Simulation summary

[vdW-DF-cx] Hf2ZrTi2N5 (Imm2), +3% biaxial strain in the (001) plane: theoretical band gap = 0.0 eV
[HSE06@PBE] In2GaAlSb4 (Pm): theoretical band gap = 0.7 eV
[AM05] Ba2ZrTiO6 (Fm-3m): theoretical band gap = 2.3 eV; vs experimental value: Ba2ZrTiO6 (alloy, Pm-3m): band gap 3.3 eV (diffuse reflectance)
[TASK] cubic perovskite BaGeO3 (Pm-3m), started as C2/m: theoretical band gap = 0.3 eV